Simulation summary

| Compound | Symmetry | System | expt. | Functional | Remark | Result |
|---|---|---|---|---|---|---|
| DyAs | Fm-3m | - | a = 5.78 Å (NaCl type) | r2SCAN0 | - | unit cell dimension a 5.799 Å |
| La4Ni3O10 | Cmce | - | - | PBE+U | - | magnetization M 0.24 Bohr magnetons per atom |
| ZnSeO3 | Pbca | - | volume = 13.40 Å³/atom (diffraction) | GGA-PBEsol | - | volume per atom 13.4 Å3/atom |
| alpha-Al2O3 | R-3c | - | refractive index = 1.77 (sapphire, visible), size of the birefringence = 0.008 (corundum, single crystal, visible) | LDA | of the electrons alone, at long wavelengths | index of refraction (n) 1.80; optical anisotropy Δn 0.0111 |
| A-type Pr2O3 | P-3m1 | - | a = 3.85, c = 6 Å (A-type (hexagonal La2O3 type)) | LAK | - | unit cell dimension a 3.912 Å; c lattice constant 6.194 Å |
| alpha-Zr | P63/mmc | - | longitudinal speed of sound = 4.65 km/s (hexagonal, 298 K), transverse speed of sound = 2.361 km/s (polycrystal, ultrasonic interferometry), Debye temperature = 291 K (compiled low-temperature limit) | GGA-PBEsol | - | v_L 4.61 km/s; transverse sound velocity v_t 2.20 km/s; θ_Debye 260 K |
| K2B4O7 | P-1 | - | K2B4O7 (phase not stated): formation enthalpy = -796.9 kcal/mol, or -2.658 eV/atom (polycrystal, 298 K, solution calorimetry) | r²SCAN | - | formation energy -2.56 eV/atom |
| trirutile CoTa2O6 | - | - | optical gap = 3.22 eV (taking the gap as direct, at an unstated temperature, by diffuse reflectance, on a powder) | RPBE | - | theoretical direct band gap 0.78 eV |
| Cd3As2 | I41/acd | - | formation enthalpy = -41.84 kJ/mol (298.15 K) | PBE0 | - | formation energy -0.17 eV/atom |
| Th3P4-type La3S4 | - | - | - | revPBE+D3 | - | magnetization M 0.00 Bohr magnetons per atom |
| gamma-Ni31Si12 | - | - | - | AM05 | - | magnetization M 0.00 Bohr magnetons per atom |
| magnesiochromite (MgCr2O4) | - | - | volume = 10.32 Å³/atom (293 K, diffraction) | PET-OMATPES (a learned potential that was trained on r2SCAN), at its own relaxed structure and not DFT's | - | volume per atom 10.4 Å3/atom |
| rock-salt AgCl | Fm-3m | on the r2SCAN structure | smallest direct gap = 5.15 eV (single crystal, direct transition at zone centre) | PBE0 | - | theoretical direct band gap 5.24 eV |
| KYbSiS4 | P21 | - | - | HSE06+D3 | in its own antiferromagnetic order | magnetization M 0.00 Bohr magnetons per atom |
| Sr2ZnSn2OS6 | P-421m | structure relaxed at the r²SCAN level | band gap = 3.52 eV | LAK | - | theoretical direct band gap 2.88 eV |
| chalcopyrite MgSiP2 | I-42d | - | - | revTPSS | - | formation energy -0.46 eV/atom |
| L12 LaPd3 | Pm-3m | - | volume = 18.85 Å³/atom (diffraction) | GGA-PBE | - | volume per atom 18.9 Å3/atom |
| CuSe3Br | Pmna | - | - | r2SCAN+D3, Reuss's bound, as under hydrostatic pressure | - | incompressibility 18 GPa |
| fcc Ca | Fm-3m | - | bulk modulus = 18.4 GPa (quoted experiment) | PBEsol, Reuss's bound at 300 K, on the crystal relaxed again in that | - | incompressibility 17 GPa |
| pyrite-type RuSe2 | - | - | - | B3LYP | - | theoretical direct band gap 2.16 eV |
| rocksalt BaS | Fm-3m | - | volume = 32.58 Å³/atom (diffraction) | optB88-vdW | - | volume per atom 32.6 Å3/atom |
| Ba2YGaTe5 | Cmc21 | - | volume = 34.73 Å³/atom (153 K, diffraction) | SCAN | - | volume per atom 36.2 Å3/atom |
| hexagonal CrH | P63/mmc | - | - | PBE+D3 | - | magnetization M 0.00 Bohr magnetons per atom |
| RuO2 | P42/mnm | - | a = 4.49, c = 3.11 Å (tetragonal) | SCAN | - | unit cell dimension a 4.497 Å; c lattice constant 3.105 Å |
| Li2SO4·H2O | P21 | - | formation enthalpy = -414.8 kcal/mol for Li2SO4(H2O) (298 K) | vdW-DF-cx | - | formation energy -1.68 eV/atom |
| AlN | - | - | zone-centre LO phonon = 888 cm⁻¹ (wurtzite, 298 K, A1, Raman scattering) | GGA-PBEsol | - | highest zone-center phonon frequency with LO-TO splitting 895 cm-1 |
| rock-salt TaC | Fm-3m | - | volume = 11.04 Å³/atom (diffraction) | RPBE | - | volume per atom 11.3 Å3/atom |
| LiZnN | F-43m | - | formation enthalpy = -137 kJ/mol, or -0.475 eV/atom (powder, high-temperature oxide melt drop solution calorimetry) | LAK | - | formation energy -0.35 eV/atom |
| titanite-type CaSi2O5 | C2/c | - | a = 6.342 Å (single crystal, single-crystal X-ray diffraction at room pressure, on the paper's own axes) | PBE+D3 | - | unit cell dimension a 6.366 Å; lattice parameter b 8.421 Å; c lattice constant 6.580 Å; β angle 113.26 degrees |
| chalcopyrite ZnSiAs2 | - | - | - | HSE06+D3 | - | volume per atom 20.8 Å3/atom |
| hcp Y | P63/mmc | - | C33 = 76.9 GPa (hexagonal, single crystal, 298 K, adiabatic), C44 = 24.31 GPa (hcp, single crystal, 300 K), C66 = 24.7 GPa (hcp, 300 K) | RPBE | - | C33 76.6 GPa; C44 24.3 GPa; C66 24.9 GPa |
| baryte (BaSO4) | - | - | a = 8.879, b = 5.454, c = 7.154 Å (diffraction, on the paper's own axes) | HSE | - | unit cell dimension a 8.910 Å; lattice parameter b 5.509 Å; c lattice constant 7.199 Å |